First-principles data

According to DFT-PBEsol, Sn3PtS7Se (R3m, No. 160) has a ΔEf of -0.44 eV atom⁻¹. In the lab, SiO2 (P42/mnm) shows a volume of 7.75 Å³/atom (diffraction). At the CHGNet 0.3.0 (machine-learned potential) level, stishovite (SiO2) (P42/mnm) shows a V/N of 8.0 A^3/atom. According to GW (G0W0 from PBE), GeSi3 (P3m1) (+2% biaxial strain in the (10-10) plane) has a calculated energy gap of 0.64 eV. At the DFT-PBE level, InGa5P6 (Cm, No. 8) shows a lowest Γ-point phonon frequency excluding acoustic modes (imaginary reported as negative) of 58.32 cm^-1.